PBE+U run on TlCoAlF6 in P321 finished: lattice constant a = 9.341 angstrom, c-axis lattice parameter = 5.036 angstrom
GGA-PBE run on monoclinic Sr₂Bi₂O₅ in P2₁/c (remark: doubtful) finished: reciprocal of the direction-averaged inverse hole effective mass = 1.205 m0
LDA (VWN) run on Ti3MoS7Se in P3m1 finished: average DOS within approximately ±0.4 eV of the Fermi level = 0.368 states/eV per atom
LDA (VWN) run on cubic cobalt ditelluride in Pa3̄ finished: average DOS within approximately ±0.4 eV of the Fermi level = 0.703 states/eV per atom
r2SCAN0 run on cubic Sr₂ZrTiO₆ in Fm3̄m finished: calculated lowest direct band-gap energy E_dir = 5.124 eV
RPBE run on GeSiS4 in I-4 finished: ΔE_f = -0.44 eV atom⁻¹
GGA-PBE run on rhombohedral SrFe₂HfO₆ in R3, biaxially strained by +2% in the (0001) plane finished: calculated lowest direct band-gap energy E_dir = 0.948 eV
GGA-PBEsol run on YSc2In3N6 in C2/m, -0.8% uniaxial strain along [010] finished: d_max from Y to its first coordination shell = 2.412 angstrom, mean lateral strain ε_lat = 0.218 %
WC run on Fe9Ga2Al in I4/mmm finished: average DOS within approximately ±0.4 eV of the Fermi level = 0.942 states/eV per atom, spin polarization near the Fermi level = -37.27 %, largest single-site spin moment (m_max) = 2.436 μ_B
GFN1-xTB (tight binding) run on hcp rhodium in P6₃/mmc, at 3 GPa finished: atomic volume = 14.2 Å³ per atom; vs measured: Rh (Fm-3m) at ambient pressure: volume = 13.75 Å³/atom (diffraction)
PET-MAD-S 1.6 (machine-learned potential) run on cubic silver in Fm3̄m, at 12 GPa finished: atomic volume = 15.7 Å³ per atom; vs measured: Ag (Fm-3m) at ambient pressure: volume = 17.05 Å³/atom (293 K, diffraction)
GGA-PBEsol run on trigonal Ga₂AlN₃ in P3m1, biaxially strained by +0.75% in the (0001) plane finished: ε_⊥ (normal to the (0001) plane) = -0.382 %